First-principles data

DFT (r2SCAN) gives MnCuAuAl (F-43m, cubic) a largest atomic moment of 3.95 μB, a magnetisation of 0.80 T, a size of the spin polarisation at Fermi level of 23 % and a lead of parallel spins over the best other order of 63 meV per magnetic atom.
DFT-PBEsol gives Fe4AlSi3 (R3) (remark: the magnetic order is undecided) a largest atomic moment of 0.20 μB, a magnetisation of 0.09 T, a size of the spin polarisation at Fermi level of 24 % and a lead of parallel spins over the best other order of 1 meV per magnetic atom.
r2SCAN+rVV10 gives zirconium trichloride (P6322, hexagonal) a largest atomic moment of 0.57 μB, a magnetisation of 0.12 T, a size of the spin polarisation at Fermi level of 100 % and a lead of parallel spins over the best other order of 9 meV per magnetic atom.
DFT-PBE predicts that AgCuF6 (R-3, rhombohedral) has a largest atomic moment of 0.67 μB and a magnetisation of 0.00 T.
DFT (r2SCAN) gives LiCuO2 (Pmmn, orthorhombic) a largest atomic moment of 0.91 μB, a magnetisation of 0.00 T and a lead of parallel spins over the best other order of -99 meV per magnetic atom.
r2SCAN+U gives 2H-barium cobaltite (remark: the magnetic order is undecided) a largest atomic moment of 0.97 μB, a magnetisation of 0.18 T and a lead of parallel spins over the best other order of 0.0 meV per magnetic atom. Experimentally, it has an ordered moment of 0.53 μB (hexagonal, chains of face-sharing CoO6 octahedra, for Co, neutron powder diffraction).
DFT (r2SCAN) predicts that monoclinic rhenium dioxide (P21/c, monoclinic) has a largest atomic moment of 0.71 μB, a magnetisation of 0.00 T, a size of the spin polarisation at Fermi level of 0.0 % and a lead of parallel spins over the best other order of -26 meV per magnetic atom.
r2SCAN+U gives vanadium sesquioxide (Cmc21, orthorhombic) a largest atomic moment of 1.44 μB, a magnetisation of 0.58 T and a lead of parallel spins over the best other order of 10 meV per magnetic atom. Experimentally, V2O3 (monoclinic, C2/c) has an ordered moment of 1.25 μB (for V, antiferromagnetic phase).
DFT (r2SCAN) predicts that Ba3CeAcO6 (P3m1) (remark: the magnetic order is undecided) has a largest atomic moment of 0.86 μB, a magnetisation of 0.05 T and a lead of parallel spins over the best other order of 0.0 meV per magnetic atom.
r2SCAN+U gives MnMo2O7 (P312) a largest atomic moment of 4.22 μB, a magnetisation of 0.00 T and a lead of parallel spins over the best other order of -3 meV per magnetic atom.
DFT-PBEsol gives K2Co(CO3)2 (C2/m, monoclinic) a largest atomic moment of 2.41 μB, a magnetisation of 0.00 T and a lead of parallel spins over the best other order of -17 meV per magnetic atom.
DFT (r2SCAN) gives VMnIrGa (Imm2, orthorhombic) a largest atomic moment of 3.28 μB, a magnetisation of 0.00 T, a size of the spin polarisation at Fermi level of 0.0 % and a lead of parallel spins over the best other order of -80 meV per magnetic atom.
r2SCAN+U+rVV10 predicts that chromium(II) fluoride (P21/c, monoclinic) has a largest atomic moment of 3.12 μB, a magnetisation of 1.28 T and a lead of parallel spins over the best other order of 5 meV per magnetic atom. In experiments on CrF2 (distorted rutile, P21/c), the ordered moment is 3.96 μB (for Cr).
DFT (r2SCAN) predicts that 9R-barium ruthenate has a largest atomic moment of 0.98 μB and a magnetisation of 0.00 T. Experimentally, BaRuO3 (3C cubic perovskite, Pm-3m) has a saturation moment per atom of 0.16 μB.
r2SCAN+rVV10 gives VMoBr6 (P-6, hexagonal) a largest atomic moment of 1.95 μB and a magnetisation of 0.00 T.
DFT-PBE gives GdHfN2 (Fd-3m, cubic) a largest atomic moment of 6.79 μB, a magnetisation of 0.00 T, a size of the spin polarisation at Fermi level of 0.0 % and a lead of parallel spins over the best other order of -5 meV per magnetic atom.